DFT results

Crystal  Symmetry  System  experiment  Theory  Remark  Result
tetragonal nickel cadmium oxide Ni₂CdO₄  No. 88  -  -  r2SCAN meta-GGA  -  near-Fermi-level density of states (DOS, window half-width ≈ 0.4 eV) 0.127 states/eV per atom; electron spin polarization in an energy window around EF 99.53 %; largest single-site spin moment (m_max) 0.850 μB
monoclinic indium tantalate  -  -  -  DFT (PBEsol)  -  formation energy -2.41 eV per atom
stishovite (SiO2)  P42/mnm  (001) surface, 4.0 Å film  SiO2 (amorphous): electron affinity = 0.9 eV (300 K, approximate)  PW91  -  electron affinity (EA) 5.15 eV
hexagonal gallium selenide  No. 187  2D form, 3 monolayers  GaSe (P-6m2): ionisation energy = 5.4 eV (ultraviolet photoemission in ultrahigh vacuum)  PBEsol+D3(BJ)  -  VBM depth below vacuum 5.32 eV
hexagonal molybdenum ruthenium nitride MoRuN₂  No. 194  -  -  r2SCAN meta-GGA  -  near-Fermi-level density of states (DOS, window half-width ≈ 0.4 eV) 0.729 states/eV per atom
beta-CoAl  -  -  -  DFT (PBE)  doubtful  near-Fermi-level density of states (DOS, window half-width ≈ 0.4 eV) 0.442 states/eV per atom
fcc cobalt  -  (001)-oriented surface, film 3.5 angstroms in thickness  Co (fcc, Fm-3m): work function = 5 eV  DFT (PBEsol)  -  workfunction 4.76 eV
tetragonal bismuth niobium vanadium oxide Bi₂NbVO₈  No. 119  -  -  DFT (PBEsol)  -  average high-frequency dielectric constant 5.515; mean long-wavelength refractive index 2.348; ne − no 0.303